First-principles data

SnCr₆P (#200)
functional: HSEsol
incompressibility: 214 GPa

C₆H₆S₆ (#14)
functional: r²SCANh
calculated smallest valence-to-conduction band gap at the same k-point: 3.386 eV

Ag2CO3 (P21/m), -1.5% uniaxial strain along [100]
functional: BEEF-vdW
remark: doubtful
direction-averaged hole mass mh (harmonic mean): 1.266 m_0

BiNiLa (#194)
functional: r²SCAN
calculated energy gap: 0.00 eV

Al₂In₃Sb₃As₂ (#8), +2% biaxial strain in the (001) plane, other dimensions held
functional: PBEsol
calculated energy gap: 0.00 eV

IrY₆O₁₂ (#148)
functional: optPBE-vdW
magnetization M: 0.16 μB per atom

Pb₂ZrTiO₆ (PZT 50/50) (#225)
functional: r²SCAN+rVV10
calculated energy gap: 2.75 eV

IrReMoGe (#216), on the lattice of MoMnIrGe
functional: LDA
density of states within about 0.2 eV of the Fermi energy: 0.991 states/eV per atom
Fermi-surface average of vF: 2.920 10⁵ m/s

CsRbLi2Br4 (Imm2)
functional: r²SCAN+D3(BJ)
remark: doubtful
direction-averaged hole mass mh (harmonic mean): 1.321 m_0

Ni₄PdPtFe₂ (#123)
functional: PBEsol+SOC
calculated energy gap: 0.00 eV

Pb2H2Cl4 (P21/c)
functional: rev-vdW-DF2
direction-averaged hole mass mh (harmonic mean): 1.177 m_0

palmierite-type strontium orthovanadate, +2% biaxial strain in the (10-10) plane
functional: PBEsol
volume per atom: 14.2 Å³/atom
expt.: unstrained Sr3V2O8 (R-3m): volume = 14.10 Å³/atom (diffraction)

NaCu2VS4 (P-42m), +2.4% uniaxial strain along [110], other dimensions held
functional: r²SCAN
elastic strain energy: 2.373 meV/atom
uniaxial stress (tension positive): 1.410 GPa

Fe₃NiO₆ (#65)
functional: CHGNet 0.3.0 (machine-learned potential)
remark: not the ground state; without LO-TO splitting
top zone-centre optical mode: 725 cm-1

MgBa₂SeO₆ (#225), -1.2% biaxial strain in the (001) plane
functional: HSE06
optical reflectivity at a wavelength of 589 nm: 11.07 %
index of refraction n for 589 nm light: 1.997
extinction coefficient k at 589 nm: 0.000
index of refraction n for 193 nm light: 2.014
extinction coefficient k at 193 nm: 0.105

RhNb₃ (#63)
functional: PET-OMat-S (machine-learned potential)
arithmetic mean of the Voigt and Reuss shear moduli: 50.25 GPa
Young's modulus (Voigt–Reuss–Hill average): 138.5 GPa
Hill-averaged Poisson ratio: 0.378
polycrystalline P-wave velocity: 5.269 km/s
polycrystalline transverse sound velocity: 2.334 km/s
elastic-constant Debye temperature TD: 304.0 K

HfOI₂ (#160)
functional: rev-vdW-DF2
volume per atom: 23.7 Å³/atom

InB2N3 (P63/m)
functional: GW (G₀W₀@r²SCAN)
calculated smallest valence-to-conduction band gap at the same k-point: 3.352 eV

Au5Cu3 (I4mm)
functional: PBEsol
density of states within about 0.2 eV of the Fermi energy: 0.276 states/eV per atom
elastic tensor component C11: 207.6 GPa
elastic tensor component C12: 149.2 GPa
elastic tensor component C13: 163.1 GPa
elastic tensor component C33: 179.1 GPa
elastic tensor component C44: 49.85 GPa

hexagonal lanthanum oxysulfide, -1% uniaxial strain along [1-100]
functional: PBEsol
calculated energy gap: 2.94 eV

Cd₂SeTe (#160)
functional: PBEsol
mass density: 5.750 g/cc
mean NN distance: 2.696 angstrom
unit-cell edge length a: 4.452 angstrom
c-axis lattice parameter: 43.55 angstrom
mean bond length between the Cd site and its 4 nearest neighbours: 2.727 angstrom

BaZnCd6 (P4/mmm), +2% biaxial strain in the (110) plane
functional: PBEsol
density of states within about 0.2 eV of the Fermi energy: 0.472 states/eV per atom
elastic strain energy: 3.706 meV/atom
avg. in-plane stress (+ = tension): 1.196 GPa

Rb₂SCl₄Br₂ (#139)
functional: r²SCAN
electron band mass: 0.50 m_0

Ti9O17 (P-1), -2% biaxial strain in the (010) plane
functional: PET-OMat-S (machine-learned potential)
elastic strain energy: 9.105 meV/atom
avg. in-plane stress (+ = tension): -6.896 GPa